Simulation summary

## In$_{3}$N$_{2}$As (I$\bar{4}$m2)
DFT (PBEsol) results
formation energy: 0.10 eV per atom

## BeCd$_{3}$Se$_{2}$Te$_{2}$ (Pmm2)
DFT (PBEsol) results
Hill-averaged shear modulus G$_{H}$: 17.94 GPa
E$_{Hill}$: 48.14 GPa
Poisson's ratio (Voigt–Reuss–Hill average): 0.342
aggregate compressional wave velocity V$_{P}$: 3.637 km/s
transverse acoustic velocity v$_{T}$ in polycrystalline form: 1.782 km/s

## Nb$_{4}$CrOsB$_{4}$ (P4/m)
HSE06 hybrid DFT results
density of states N(E) averaged over approximately E$_{F}$ ± 0.2 eV: 0.314 states/eV per atom
Hill-averaged shear modulus G$_{H}$: 205.4 GPa
E$_{Hill}$: 501.8 GPa
single-crystal elastic constant C11: 569.2 GPa
single-crystal elastic constant C12: 143.6 GPa
single-crystal elastic constant C13: 202.4 GPa

## Li$_{8}$WSe$_{3}$O$_{16}$ (P2)
mBJ results
theoretical energy gap: 4.22 eV

## C$_{14}$H$_{12}$F$_{12}$I$_{2}$N$_{2}$ (P$\bar{1}$)
r2SCAN+D3(BJ) results
lowest q = 0 optical phonon frequency ν$_{opt}$ (minus sign if imaginary): 27.21 cm⁻¹

## Mg$_{3}$Cd$_{2}$ZnSe$_{6}$ (P3m1), using the Mg$_{3}$Cd$_{2}$ZnS$_{6}$ cell parameters
DFT (PBEsol) results
⟨d$_{NN}$⟩: 2.440 Å
average distance from the Se site to its 4 nearest neighbors: 2.456 Å

## Hg$_{2}$Zn$_{5}$Te$_{7}$ (I$\bar{4}$m2)
HSE06 hybrid DFT results
electron effective mass m*: 0.09 m0

## BeZn$_{4}$Se$_{2}$Te$_{3}$ (R3m)
SevenNet-0 (machine-learned potential) results
remark: without LO-TO splitting
highest optical phonon frequency at Γ: 413 cm⁻¹

## Sn2Te3 (P1), +1% biaxial strain in the (001) plane, other dimensions held
r2SCAN meta-GGA results
strain energy: 0.632 meV/atom
mean in-plane stress σ$_{∥}$ (positive = tensile): 0.301 GPa

## Hf$_{4}$AlC$_{2}$As (P$\bar{6}$m2)
r2SCAN meta-GGA results
calculated density: 10.80 g/cm³
⟨d$_{NN}$⟩: 2.431 Å
unit-cell parameter a: 3.338 Å
lattice constant c: 13.38 Å
average distance from the Al site to its 12 nearest neighbors: 3.168 Å

## Y$_{2}$ZnSi (P4/mmm), using the La$_{2}$ZnSi cell parameters
DFT (PBEsol) results
theoretical energy gap: 0.00 eV

## La$_{2}$Ni$_{4}$GaAl$_{3}$ (P$\bar{4}$m2)
mBEEF results
average volume per atom: 17.3 Å³ per atom

## TaCoSe$_{5}$ (Cmcm), uniaxial strain ε = +0.75% along [100]
r2SCAN+rVV10 results
density of states N(E) averaged over approximately E$_{F}$ ± 0.4 eV: 0.577 states/eV per atom
strain energy: 0.415 meV/atom
uniaxial normal stress (compression negative): 0.875 GPa

## AuCl3 (P21/c), at 8 GPa
DFT-LDA results
electron effective mass m*: 1.58 m0

## AgZn$_{2}$GaTe$_{4}$ (I$\bar{4}$2m)
DFT (PBEsol) results
average volume per atom: 28.9 Å³ per atom

## C$_{6}$H$_{4}$BCl$_{3}$N$_{2}$Te (C2/m)
rVV10 results
bulk modulus: 14 GPa

## TiCrNi$_{6}$ (Pmm2)
r2SCAN meta-GGA results
density of states N(E) averaged over approximately E$_{F}$ ± 0.4 eV: 1.004 states/eV per atom
max. atomic spin moment m$_{s}$: 2.482 μ_B

## Zr2WTi2C5 (R-3m), R-3m order with 0% unlike pairs
HSE06 hybrid DFT results
density of states N(E) averaged over approximately E$_{F}$ ± 0.4 eV: 0.174 states/eV per atom

## Mn$_{2}$Hf$_{2}$CSi$_{2}$ (I4/mmm), ferromagnetic
r2SCAN+SOC results
magnetic moment per atom: 0.34 μB per atom

## Ba2IrAu (R3m), +2.4% biaxial strain in the (0001) plane
SevenNet-l3i5 (machine-learned potential) results
average volume per atom: 39.6 Å³ per atom

## Fe$_{5}$Co$_{2}$Pd (R3m)
r2SCAN meta-GGA results
magnetic moment per atom: 2.30 μB per atom

## Ta$_{3}$Pt$_{3}$Cu$_{4}$ (P3m1)
r2SCAN-L results
remark: doubtful: it includes the strain energy of another functional's geometry
formation energy: 0.01 eV per atom

## CrPt3 (I4/mmm), spins 90° spiral
AM05 results
density of states N(E) averaged over approximately E$_{F}$ ± 0.4 eV: 1.097 states/eV per atom
max. atomic spin moment m$_{s}$: 2.258 μ_B
energy relative to the ferromagnetically initialized state: -36.13 meV per Cr atom
experimental value: CrPt3 (Pm-3m): ordered moment = 2.88 μB (for Cr, polarized neutron diffraction)

## ZnHgSSe (P3m1), using the CdHgSSe cell parameters
HSEsol results
theoretical energy gap: 0.87 eV